Computed values

With r²SCAN, we obtain for Sr2GeO4 in I4/mmm a magnetic moment of 0.0 μB per atom.
With GGA-PBEsol, we obtain for AcCuSb2 in I4/mmm a magnetic moment of 0.0 μB per atom.
With LDA, we obtain for rock-salt barium oxide a magnetic moment of 0.0 μB per atom.
With r2SCAN+rVV10, we obtain for BaNiO2 in Pnma a magnetic moment of 0.0 μB per atom.
Calculations on Tl2Fe2O7 in Fd-3m with r²SCAN yield a magnetic moment of 0.0 μB per atom.
With r²SCAN, we obtain for Na3Nb4O8 in P-6m2 a magnetic moment of 0.0 μB per atom.
Calculations on K$_3$NbTeS$_3$ in No. 6 with r2SCAN+rVV10 yield a magnetic moment of 0.0 μB per atom.
Calculations on Mg$_2$AlGe$_2$P$_5$ in No. 4 with r²SCAN yield a magnetic moment of 0.0 μB per atom.
Calculations on CuInGeS$_4$ in No. 82 with r2SCAN+rVV10 yield a magnetic moment of 0.0 μB per atom.
With HSE, we obtain for ludwigite-type Ni$_2$GaO$_2$(BO$_3$) a magnetic moment of 0.0 μB per atom.
Calculations on Mn2CoAl in F-43m with r²SCAN yield a magnetic moment of 0.5 μB per atom. When it is measured, the net moment is 0.482 μB/atom (on a polycrystal).
With r²SCAN, we obtain for NiZnAs in No. 215 a magnetic moment of 0.0 μB per atom.
With r2SCAN+rVV10, we obtain for TlY2Cl7 in P21/c a magnetic moment of 0.0 μB per atom.
With r2SCAN+D4, we obtain for Bi3Se4 in R-3m a magnetic moment of 0.0 μB per atom.
With HSE, we obtain for Ra$_2$MgH$_2$S$_2$ in No. 139 a magnetic moment of 0.0 μB per atom.
With r²SCAN, we obtain for La$_8$Ni$_4$Br$_7$ in No. 12 (remark: the magnetic order is undecided) a magnetic moment of 0.0 μB per atom.